copper monoxide [P4<sub>2</sub>/mmc] (-2.4% [001] uniaxial strain) was studied in PET-MAD-S 1.6 (machine-learned potential), where its volume equals 11 Å³/atom. Experimentally, unstrained CuO (C2/c) has a volume of 10.13 Å³/atom (diffraction).

Mg<sub>2</sub>SiS<sub>4</sub> [I-42m] was studied in DFT-LDA, where its volume equals 22 Å³/atom.

MgB2C2 [Pnnm] was studied in DFT-LDA, where its volume equals 9 Å³/atom.

VGeO<sub>4</sub> [I-4] (-1% [001] uniaxial strain) was studied in PET-OMat-S (machine-learned potential), where its volume equals 19 Å³/atom.

Within PET-OMat-S (machine-learned potential), Pt<sub>5</sub>Al [P-62m] is found to have a volume of 15 Å³/atom.

Within mBEEF, NaCuC<sub>2</sub> [P4/mmm] (-1% [100] uniaxial strain) is found to have a volume of 17 Å³/atom.

Within MACE-MPA-0 (machine-learned potential), K<sub>3</sub>H<sub>2</sub>F [Immm] (1.5 GPa) is found to have a volume of 20 Å³/atom.

LaW<sub>2</sub>Ge<sub>2</sub>C [P4/mmm] was studied in HISS+SOC, where its volume equals 17 Å³/atom.

Within GGA-PBEsol, BaPtAlSn<sub>2</sub> [Imm2] is found to have a volume of 25 Å³/atom.

CoAu<sub>3</sub> [R-3m] was studied in HSE06 hybrid DFT, where its volume equals 17 Å³/atom.

Within r2SCAN meta-GGA, LuAu<sub>2</sub>Si<sub>2</sub> [I4/mmm] is found to have a volume of 18 Å³/atom.

Within r2SCAN meta-GGA, chalcopyrite magnesium silicon diphosphide [I-42d] is found to have a volume of 21 Å³/atom. In experiments on it, the volume is 20.65 Å³/atom (diffraction).